Computed values

cubic Y2O3 was studied in revPBE, where its longitudinal speed of sound equals 6.60 km/s, its transverse speed of sound equals 3.55 km/s and its Debye temperature equals 473 K. Experiment gives Y2O3 (Ia-3) a longitudinal speed of sound of 6.876 km/s (polycrystal, 99.99% dense, ultrasonic pulse-echo), a transverse speed of sound of 3.67 km/s (polycrystal, 99.99% dense, ultrasonic pulse-echo) and a Debye temperature of 460 K (approximate).

Within PBE+D3, Pb2VO2(SeO3)2Cl [P21] (remark: D3 may have made this false) is found to have a volume of 16.0 Å³/atom. Experimentally, Pb2VO2(SeO3)2Cl (P21) has a volume of 15.75 Å³/atom (293 K, diffraction).

Within r2SCAN+D4, Zr3Al [Pm-3m] is found to have an elastic constant C33 of 155 GPa, an elastic constant C44 of 80.2 GPa and an elastic constant C66 of 80.2 GPa.

3C-SiC [F-43m] was studied in r²SCAN, where its bulk modulus equals 227 GPa. Experimentally, it has a bulk modulus of 225 GPa (β (3C), 298 K, from elastic constants).

Within LDA, CeSn3 [Pm-3m] is found to have a magnetic moment of 0.00 μB/atom.

Within revPBE, rock-salt AgBr [Fm-3m] is found to have a lattice constant a of 5.948 Å. In the lab, AgBr (Fm-3m) shows a = 5.77 Å (sodium chloride structure, 298 K).

Pb3(B3O7)(NO3) [Pnma] was studied in HSE06, where its formation energy equals -1.64 eV/atom.

B3 AlSb was studied in rev-vdW-DF2, where its elastic constant C33 equals 77.8 GPa, its elastic constant C44 equals 37.5 GPa and its elastic constant C66 equals 37.5 GPa. When it is measured, the C44 is 41.55 GPa (sphalerite, 300 K, ultrasonic wave propagation).

Within revTPSS, V5Ge3 [I4/mcm] is found to have a magnetic moment of 0.00 μB/atom.

Tl2S [R3] was studied in optB86b-vdW, where its lattice constant a equals 12.338 Å and its lattice constant c equals 18.122 Å. When it is measured, a = 12.2, c = 18.17 Å (distorted anti-CdI2 type).

Within vdW-DF3-opt2, cubic ZrN is found to have a volume of 12.0 Å³/atom. Experiment gives it a volume of 11.99 Å³/atom (diffraction).

Within PBE+D3, Cs2Ba3(P2O7)2 [P212121] is found to have a volume of 17.8 Å³/atom. Experimentally, it has a volume of 17.60 Å³/atom (296 K, diffraction).

ilmenite-type MgTiO3 was studied in vdW-DF2 (remark: without LO-TO splitting), where its highest zone-center phonon equals 677 cm-1. Experimentally, MgTiO3 (R-3) has a highest zone-centre phonon of 714 cm⁻¹ (powder, 293 K, Raman spectroscopy).

EuZn2P2 [P-3m1] was studied in rVV10, where its magnetic moment equals 1.40 μB/atom. Experiment gives it a saturation moment per atom of 1.36 μB (trigonal CaAl2Si2-type, single crystal, 2 K, SQUID magnetisation isotherm).

hexagonal WC was studied in r²SCAN, where its isotropic shear modulus equals 298 GPa, its isotropic Young's modulus equals 718 GPa, its isotropic Poisson's ratio equals 0.206, its elastic constant C11 equals 740 GPa, its elastic constant C12 equals 243 GPa and its elastic constant C13 equals 177 GPa. Experiment gives it a shear modulus of 280 GPa, a Young's modulus of 720 GPa (hexagonal), a Poisson's ratio of 0.22 (hexagonal), a C11 of 720 GPa (single crystal, ultrasonic pulse-echo), a C12 of 254 GPa (single crystal, ultrasonic pulse-echo) and a C13 of 267 GPa (single crystal).

Within r2SCANh, LiCuVO4 [Imma] is found to have a volume of 10.1 Å³/atom. In the lab, it shows a volume of 10.29 Å³/atom (diffraction).